Computed values

1. GaInP₂ [No. 156], -0.8% (0001) biaxial strain: GFN1-xTB (tight binding) strain energy per atom 1.407 meV atom⁻¹, direction-averaged in-plane stress σip (positive for tension) -1.174 GPa
2. B₂NP [No. 160], +1.5% (0001) biaxial strain: PBE (remark: without LO-TO splitting) highest phonon wavenumber at q = 0 (without LO–TO splitting) 960 cm⁻¹
3. Mg2SnSiO6 [R3]: PBE+D3(BJ) CBM effective mass 0.38 mₑ
4. germanous oxide (GeO) [No. 129], at 0.5 GPa: r2SCAN+rVV10 mean atomic volume 13 A^3/atom
5. Pt₂TiSe₆ [No. 164], under uniaxial strain of +2.4% in the [11̄00] direction, other dimensions fixed: GFN1-xTB (tight binding) density of states within about 0.2 eV of the Fermi energy 1.042 states/eV per atom, strain energy per atom -1.351 meV atom⁻¹, uniaxial normal stress (compression negative) 0.099 GPa
6. CuScS₂ [No. 156], at 6 GPa: PBE wavenumber of the lowest-lying optical phonon at the Brillouin zone centre (negative if imaginary) 111.5 cm⁻¹, mean clamped-ion dielectric constant 10.80, n∞ (orientational average) 3.286
7. Mn₂CuAgSb₂ [No. 115], +0.75% (001) biaxial strain: MACE-MPA-0 (machine-learned potential) mean atomic volume 19 A^3/atom
8. α-quartz silicon(IV) oxide [No. 154], +1% strain applied along the [0001] axis: non-SCC DFTB (tight binding) mean atomic volume 12 A^3/atom; vs lab value: unstrained SiO2 (P3221): volume 12.56 Å³/atom (diffraction)
9. C3Si [P-4m2]: PBEsol GH 264.1 GPa, Young's modulus E in the Hill approximation 607.3 GPa, elastic stiffness coefficient c11 655.3 GPa, elastic stiffness coefficient c12 25.37 GPa, elastic stiffness coefficient c13 143.6 GPa
10. chromic anhydride (CrO₃) [No. 40], +2% strain applied along the [100] axis: r2SCAN+D3(BJ) (remark: doubtful) orientationally averaged effective hole mass (harmonic average) 2.147 mₑ
11. W₂SSe₃ [No. 156], -0.5% strain applied along the [11̄00] axis: GW (G0W0@PBE) calculated band gap 1.3 eV
12. AlGa₃N₄ [No. 156], -2.25% strain applied along the [0001] axis: PBE (remark: without LO-TO splitting) highest phonon wavenumber at q = 0 (without LO–TO splitting) 759 cm⁻¹
13. NbW₂Ge₂Si₄ [No. 12]: r2SCAN mean atomic volume 14 A^3/atom
14. In2Ga3AlN6 [Pm], +1.5% biaxial strain in the (001) plane: PET-OMat-S (machine-learned potential) strain energy per atom 5.971 meV atom⁻¹, direction-averaged in-plane stress σip (positive for tension) 4.706 GPa
15. ZnAl2O4 spinel [Fd-3m]: PBEsol mean atomic volume 9 A^3/atom; vs lab value: volume 9.44 Å³/atom (diffraction)
16. Lu2ScNb [Pmm2]: PET-OMat-S (machine-learned potential) wavenumber of the lowest-lying optical phonon at the Brillouin zone centre (negative if imaginary) 67.42 cm⁻¹